Formula	Space group	Case	Method	Remark	Result	measured
La4Ti26N39	P-1	(001) slab	DFT (r2SCAN)	-	surface energy 1.04 J m⁻²	-
CsLi17Nb18O36	Pm	-	DFT (r2SCAN)	-	cell volume per atom 10.1 Å^3/atom	-
yttrium carbodiimide (Y2(CN2)3)	C2/m	(100) slab	DFT (r2SCAN)	-	surface energy 0.58 J m⁻²	-
Sc2Fe2RuAl	Cmcm	(021) slab	DFT (r2SCAN)	-	workfunction 3.44 eV	-
Sc15VReRu8Pt7	R3m	(10-14) slab	DFT-PBEsol	-	surface energy 2.01 J m⁻²	-
Li2AuSn	F-43m	-	DFT (r2SCAN)	-	cell volume per atom 17.0 Å^3/atom	volume 16.68 Å³/atom (diffraction)
VGaAl2	I4/mmm	(112) slab	RPBE	-	energy of hydrogen adsorption with the revised Perdew–Burke–Ernzerhof (RPBE) functional -0.20 eV	-
Mg9Sb2AsN3	P-3m1	-	HSE06 with spin-orbit coupling where it matters, at 300 K	-	density of states effective mass of holes calculated with the HSE06 hybrid functional 0.52 mₑ	-
ZnBe3O4	I-42m	-	DFT (r2SCAN)	-	ρ 4.10 g cm⁻³; formation energy ΔEcp relative to the most competing phases 83 meV/atom; cohesive energy of the solid 5.59 eV atom⁻¹	-
SrPdSi	P2_13	(520) slab	DFT (r2SCAN)	-	surface energy 1.09 J m⁻²	-
Ca5Pd24Ag2Tl	Cmmm	-	DFT (r2SCAN)	-	ρ 9.93 g cm⁻³; cohesive energy of the solid 3.99 eV atom⁻¹; electronic DOS g(EF) 0.997 per eV per atom	-
TiSi8N12	Pm	-	DFT (r2SCAN)	-	cell volume per atom 10.8 Å^3/atom	-
Nb2Ge	Pnma	-	DFT-PBEsol	-	ρ 8.54 g cm⁻³; formation energy ΔEcp relative to the most competing phases -4 meV/atom; electronic DOS g(EF) 0.41 per eV per atom	-
Ba2ZnHfGeO3	P4/nmm	-	DFT-PBEsol	-	computed band gap 0.00 eV	-
Mg3WO6	R-3	compare: mixture	DFT-PBEsol	-	V0 (PBEsol) 10.91 Å^3/atom; energy of formation ΔEf (GGA-PBEsol) -2.574 eV atom⁻¹	-
AcCu2Si2	I4/mmm	(102) slab	DFT (r2SCAN)	-	workfunction 3.25 eV	-
Zr6In4C3H2	R3m	-	DFT (r2SCAN)	-	ρ 6.90 g cm⁻³; formation energy ΔEcp relative to the most competing phases 22 meV/atom; cohesive energy of the solid 5.49 eV atom⁻¹; electronic DOS g(EF) 0.28 per eV per atom	-
KBa4AuS4	I4/mmm	-	hybrid DFT (HSE06)	-	computed direct band gap 3.17 eV; computed Eg^SOC 2.88 eV	-
LiZr2Nb2Ge2O	P4/nmm	-	DFT-PBEsol	-	ρ 6.70 g cm⁻³; formation energy ΔEcp relative to the most competing phases 105 meV/atom; electronic DOS g(EF) 0.43 per eV per atom	-
KMn15S15Cl	R3m	-	hybrid DFT (HSE06)	-	net magnetization 0.16 μB/atom	-
CoPt2Sn3	P63/mmc	-	DFT (r2SCAN)	the magnetic order is undecided	largest atom-resolved magnetic moment 0.54 μB; magnetic polarization J 0.00 T; abs(P(EF)) 0.00 %; energy advantage of parallel spin alignment over the best alternative arrangement -2 meV per magnetic atom	-
BaThPt4	F-43m	-	DFT (r2SCAN)	-	E_f -0.91 eV atom⁻¹	-
BN	R3m	Be on B's site	the study of a defect (r2SCAN, against HSE06's band edges)	-	ΔHf of the defect at EF = E_VBM + Eg/2 in its most favorable growth limit -0.23 eV	-
yttrium nickelate (YNiO3)	Pnma	(010) slab	DFT (r2SCAN)	-	surface energy 1.52 J m⁻²	-
LaMoB4	Cmmm	(131) slab	r2SCAN+rVV10	-	surface energy 2.37 J m⁻²	-
K2CuPO4	C2/m	-	hybrid DFT (HSE06)	-	E_f -1.99 eV atom⁻¹	-
Bi12RuO20	R3	-	DFT (r2SCAN)	-	ρ 8.99 g cm⁻³; formation energy ΔEcp relative to the most competing phases 28 meV/atom; cohesive energy of the solid 3.99 eV atom⁻¹	-
AcZrO2N	Pnma	-	DD-RSH-CAM with spin-orbit coupling	-	computed band gap 2.90 eV	-
Zr3Sn2N2	R-3m	-	DFT (r2SCAN)	-	bulk modulus 139 GPa	-
AcPbGe	Cmcm	-	DFT (r2SCAN)	-	E_f -0.64 eV atom⁻¹	-
BaAgAuGeS4	C2	-	DFT (r2SCAN)	-	net magnetization 0.00 μB/atom	-
Hf14Ru20Ga11	I4/m	dilute Cu dopant	DFT (r2SCAN)	-	solution energy of Cu 1.03 eV; Cu dissolution enthalpy under solute-saturated conditions 1.03 eV; change in crystal volume on incorporating a single copper impurity -3.1 Å^3; heat of solution at saturation minus that from the element 0.00 eV	-